First-principles data

PBE predicts that NaSrP (P-62m) (biaxially strained by +0.5% in the (0001) plane) (remark: without LO-TO splitting) has a highest-frequency Γ mode without LO–TO splitting of 235 cm-1.
rigid-ion Morse (force field) gives cuprite Cu2O (ε_[111] = -3%, uniaxial) (remark: without LO-TO splitting) a highest-frequency Γ mode without LO–TO splitting of 718 cm-1. In the lab, unstrained Cu2O (cuprite, Pn-3m) shows a highest zone-centre phonon of 605 cm⁻¹ (single crystal, infrared reflectance with Kramers-Kronig transformation).
MACE-MPA-0 (machine-learned potential) gives HfRuSi (F-43m) (remark: without LO-TO splitting) a highest-frequency Γ mode without LO–TO splitting of 246 cm-1.
PBE gives TiSiO4 (F-43m) (at 5 GPa) (remark: without LO-TO splitting) a highest-frequency Γ mode without LO–TO splitting of 1119 cm-1.